Computed values

With DFT-HSE06, we obtain for tetragonal Zn2SnSiAs4 (I-42m, no. 121) (-1.6% biaxial strain in the (001) plane) a computed E_gap of 0.8 eV.

Calculations on orthorhombic NbReMo2Se8 (Pmm2, no. 25) with HSE06+D3(BJ) yield a computed E_gap of 0.0 eV.

Calculations on monoclinic AuAgSn4 (P2/m, no. 10) with optPBE-vdW yield a computed E_gap of 0.0 eV.

With vdW-DF3-opt1, we obtain for trigonal Zr2PtS4Se2 (P3m1, no. 156) a computed E_gap of 0.2 eV.

Calculations on rhombohedral Pb2MgN6C6O6 (R-3, no. 148) (on the lattice of Ba2MgN6C6O6) with RS-DDH yield a computed E_gap of 5.6 eV.

With DD-r²SCANH, we obtain for Sr5S4Te (I4/m) a computed E_gap of 3.9 eV.

With SCAN, we obtain for AsNO (I212121) a computed E_gap of 2.6 eV.

Calculations on tetragonal NaHS (I4/m, no. 87) (-1.2% biaxial strain in the (001) plane) with DFT-HSE06 yield a computed E_gap of 3.9 eV.

With RS-DDH+SOC, we obtain for rhombohedral PbZn4Se2Te3 (R3m, no. 160) a computed E_gap of 0.9 eV.

Calculations on TlAsF6 (R-3) (+3% biaxial strain in the (11-20) plane, other dimensions held) with WC yield a computed E_gap of 5.0 eV.

Calculations on hexagonal TaMoN2 (P-6, no. 174) with DFT-HSE06 yield a computed E_gap of 0.0 eV.

Calculations on tetragonal MgAl2S4 (P-42m, no. 111) with DD-RSH-CAM yield a computed E_gap of 4.9 eV. As measured, MgAl2S4 (Pnma) has a band gap of 4.14 eV (single crystal, 300 K, optical energy gap).

Calculations on rhombohedral Cu3Sn2Pb (R32, no. 155) (on the lattice of Ir3Sn2Pb) with DFT-HSE06 yield a computed E_gap of 0.0 eV.

With MN15-L, we obtain for orthorhombic ordered Ge0.125Si0.875 (Amm2, no. 38) a computed E_gap of 0.8 eV.

With DFT-HSE06, we obtain for tetragonal Pt2Cu (I4/mmm, no. 139) a computed E_gap of 0.0 eV.

Calculations on Pb2Se3S (Fmm2) with TPSS yield a computed E_gap of 0.0 eV.

With DFT-HSE06, we obtain for hexagonal Pt3Cu (P6_3/mmc, no. 194) a computed E_gap of 0.0 eV.

Calculations on rhombohedral Mg3Zn4O7 (R3m, no. 160) (+3% biaxial strain in the (0001) plane, other dimensions held) with DFT-HSE06 yield a computed E_gap of 2.9 eV.

With GW (G0W0@PBEsol), we obtain for trigonal GaAl2As3 (P3m1, no. 156) (+0.8% biaxial strain in the (11-20) plane) a computed E_gap of 1.7 eV.

Calculations on tetragonal Cs2MnCl4Br2 (I4/mmm, no. 139) with DFT-HSE06 yield a computed E_gap of 1.6 eV.

With r²SCANh, we obtain for triclinic AlPTe3Se (P1, no. 1) a computed E_gap of 1.1 eV.

Calculations on rhombohedral PtN2O2 (R-3m, no. 166) with DFT (LDA) (remark: doubtful: it relaxed to a cell whose proportions differ from the given one's by over 8%) yield a computed E_gap of 1.6 eV.

With DFT-HSE06, we obtain for monoclinic ordered AuTe0.5S1.5 (Cc, no. 9) a computed E_gap of 1.5 eV.

Calculations on rhombohedral In2Al3As2Sb3 (R3m, no. 160) with DFT-HSE06 yield a computed E_gap of 1.0 eV.